We ran PBE+D3(BJ) on NbW3S4Te4 (space group Pm) and found that its volume per atom is 21.6 Å³/atom.

When Ni2Co3Si10 (space group R-3m) (-1.5% biaxial strain in the (11-20) plane) is calculated with LDA, the DOS within ~0.4 eV of EF is 0.203 states/eV per atom, the strain energy per atom is 6.547 meV atom⁻¹ and the mean biaxial stress (tension positive) is -5.731 GPa.

We ran HSE06@PBE on ZnSiN2 (space group R-3m) (-2% biaxial strain in the (0001) plane) and found that its calculated direct band gap is 4.402 eV.

When ordered InAs0.75Sb0.25 (space group Cm) (+2% biaxial strain in the (001) plane) is calculated with LDA, the volume per atom is 29.9 Å³/atom.

When ReSeTe (space group P-6m2) is calculated with LDA, the DOS within ~0.2 eV of EF is 0.959 states/eV per atom and the largest local magnetic moment (spin contribution) is 0.017 μB.

When InAg2 (space group Cm) (-2.4% biaxial strain in the (001) plane) is calculated with LDA, the volume per atom is 17.6 Å³/atom.

When ZrFe2Si2 (space group I4/mmm) (+1.2% biaxial strain in the (001) plane) is calculated with PBEsol, the DOS within ~0.2 eV of EF is 0.716 states/eV per atom, the strain energy per atom is 2.853 meV atom⁻¹ and the mean biaxial stress (tension positive) is 3.073 GPa.

When rhombohedral Sb (space group R-3m) (+1.2% biaxial strain in the (0001) plane) is calculated with PBE+D3 (remark: doubtful: the k-mesh, or the interpolation on it, may be too coarse), the DOS within ~0.2 eV of EF is 0.059 states/eV per atom.

We ran SevenNet-l3i5 (machine-learned potential) on NbTaLi2O6 (space group R3) and found that its volume per atom is 11.0 Å³/atom.

We ran PBE on Co2NiSi6 (space group I4/mmm) and found that its volume per atom is 12.9 Å³/atom.

When spinel Co2GeO4 is calculated with r2SCAN, the formation energy from the elements is -1.46 eV atom⁻¹.

When 4H-SiC (at 2 GPa) is calculated with PBEsol, the ΔV/V is -0.881 %.

When ordered InSe0.5S0.5 (space group R3m) (-1.5% uniaxial strain along [0001]) is calculated with LDA, the lowest ω_opt(Γ) (< 0 if imaginary) is 43.46 1/cm.

When MgLi (space group P-6m2) is calculated with PBEsol, the DOS within ~0.2 eV of EF is 0.477 states/eV per atom and the avg. Fermi velocity vF is 8.410 10⁵ m/s.

When ordered In1.5Ga0.5O3 (space group R3) (-2.4% biaxial strain in the (11-20) plane) is calculated with PET-MAD-S 1.6 (machine-learned potential), the strain energy per atom is 12.77 meV atom⁻¹ and the mean biaxial stress (tension positive) is -7.359 GPa.

When a 2D sheet of VSSe is calculated with PBE, the spin polarization near the Fermi level is -8.84 % and the largest local magnetic moment (spin contribution) is 0.794 μB.

We ran PBE on ordered Mg0.5Zn0.5O (space group P4/mmm) (-2.25% biaxial strain in the (100) plane) and found that its calculated direct band gap is 2.685 eV. In experiments on Mg0.5Zn0.5O (alloy, P63mc), the band gap is 4.5 eV (film).

We ran PBE+U on NbZrHf2O8 (space group Pmm2) (remark: doubtful) and found that its DOS within ~0.4 eV of EF is 0.257 states/eV per atom.

We ran MACE-MPA-0+D3(BJ) (machine-learned potential) on ordered Sn0.5Si0.5O2 (space group C2) and found that its bulk modulus B0 is 27 GPa.

We ran LDA on Mo2WN3 (space group P-3m1) and found that its calculated band gap is 0.00 eV.

We ran rev-vdW-DF2 on SiWO5 (space group Pm) (+0.5% biaxial strain in the (001) plane) and found that its calculated direct band gap is 2.802 eV.

We ran TPSS on VInO4 (space group Cmmm) (remark: doubtful: it includes the strain energy of another functional's geometry) and found that its formation energy from the elements is -1.85 eV atom⁻¹.

When AlGaInN3 (space group P3m1) (+1.2% uniaxial strain along [11-20]) is calculated with PBEsol, the mean ε_trans is -0.315 %.

We ran PBE+D3(BJ) on TaZr2HfSe8 (space group P2/m) and found that its unit-cell edge length a is 6.326 Å, its b-axis length is 3.644 Å, its lattice constant c is 12.12 Å, its ρ_calc is 6.978 g/cm^3, its mean nearest-neighbor separation is 2.648 Å and its β angle of the conventional unit cell is 90.04 deg.

We ran rev-vdW-DF2 on BiSn2KF2 (space group P-6m2) (at 2 GPa) and found that its calculated band gap is 0.00 eV.

We ran r2SCAN on Ga2PAs (space group Cm) (-3% biaxial strain in the (100) plane) and found that its mh* (harmonic average over directions) is 0.207 m0, its strain energy per atom is 22.90 meV atom⁻¹ and its mean biaxial stress (tension positive) is -5.727 GPa.

When MnO (space group R-3m) is calculated with PET-OMat-S (machine-learned potential) (remark: doubtful), the volume per atom is 11.5 Å³/atom. When MnO (Fm-3m) is measured, the volume is 10.98 Å³/atom (diffraction).

We ran PBE+D3(BJ) on NbS2 (space group P-3m1) (at 8 GPa) and found that its calculated band gap is 0.00 eV. As measured, NbS2 (P63/mmc) at ambient pressure has a band gap of 0 eV (a metal, no gap).

We ran PBEsol on AgLiBaGeSe4 (space group I-4) (+1% uniaxial strain along [001]) and found that its mean ε_trans is -0.251 %.

When Zr2BaSrO6 (space group Pmm2) is calculated with PBEsol, the calculated direct band gap is 3.487 eV.

We ran r2SCAN on Ti4TaC5 (space group I4/mmm) (-0.8% biaxial strain in the (100) plane) and found that its DOS within ~0.2 eV of EF is 0.201 states/eV per atom.

When a 2D sheet of Bi2MgSe4 is calculated with HSE06@PBE, the EA is 4.04 eV.